Simulation summary

Crystal; Space group; System; Theory; Remark; Result; experimental value
LaTaO4; P-4m2; -; SCAN; -; computed band-gap energy 2.40 eV; -
θ-aluminum(III) oxide; -; +1% uniaxial strain along [010]; DFT (r2SCAN); -; volume per atom 9.4 Å^3/atom; unstrained Al2O3 (C2/m): volume = 9.37 Å³/atom (diffraction)
ThCo2; P6/mmm, no. 191; -; r²SCAN+rVV10; doubtful: the average over energy may be far from the value at the Fermi level itself, and can even change the other way; density of states within about 0.2 eV of the Fermi energy 1.204 states/eV per atom; -
Ba2SrHfTi2O9; Cmmm; -; PBE+rVV10L; doubtful; directionally averaged hole effective mass (harmonic mean) 1.262 mₑ; -
VFe3N; P4/mmm; -1.5% biaxial strain in the (110) plane, other dimensions held; DFT (PBEsol); doubtful; computed band-gap energy 0.00 eV; -
SnGeSi2O8; P3m1, no. 156; -; PET-OMat-S (machine-learned potential); -; volume per atom 20.9 Å^3/atom; -
RhCuAl2; Fm-3m, no. 225; -; PET-OMat-S (machine-learned potential); -; lowest zone-center optical phonon frequency (negative if imaginary) 129.2 cm-1; -
TaMo; Cmmm, no. 65; +0.75% biaxial strain in the (100) plane; DFT (PBE); -; "longest Mo–X distance (X = first-shell neighbor) 2.846 Å; strain perpendicular to the (100) plane -0.631 %"; -
alpha-Sr3P2O8; R-3m; +1.6% biaxial strain in the (0001) plane; DFT (PBE); -; volume per atom 13.4 Å^3/atom; unstrained Sr3P2O8 (R-3m): volume = 12.69 Å³/atom (diffraction)
WMoS3Se; P3m1, no. 156; -; GFN1-xTB (tight binding); -; volume per atom 17.7 Å^3/atom; -
wurtzite aluminium antimonide; -; -; DFT (PBE); doubtful; static dielectric constant 13.1; AlSb (zincblende, F-43m): static permittivity = 11
Ta2Mo2O11; R-3m; at 8 GPa; PBE+D3(BJ); -; volume per atom 13.2 Å^3/atom; -